Formula; Space group; System; Theory; Result; expt.
Al12 Co1 Ni1; P-1; -; r2SCAN meta-GGA; "lattice constant a 5.321 Å; lattice constant b 5.476 Å; lattice constant c 8.128 Å; density 3.483 g/cm³; mean distance to the nearest neighbour 2.531 Å; shortest distance from Al to its first shell of neighbours 2.446 Å"; -
Ge; P43212; +1% biaxial strain in the (001) plane; HSE06 hybrid DFT; "lattice constant a 5.995 Å; lattice constant c 6.992 Å; density 5.759 g/cm³; mean distance to the nearest neighbour 2.497 Å; shortest distance from Ge to its first shell of neighbours 2.497 Å; longest distance from Ge to its first shell of neighbours 2.516 Å"; "Ge (γ, tP12, P43212): density = 5880 kg/m³ (metastable, decompressed from high pressure); unstrained Ge (ST12 tetragonal (Ge-III), P43212): a = 5.933, c = 6.98 Å (powder XRD)"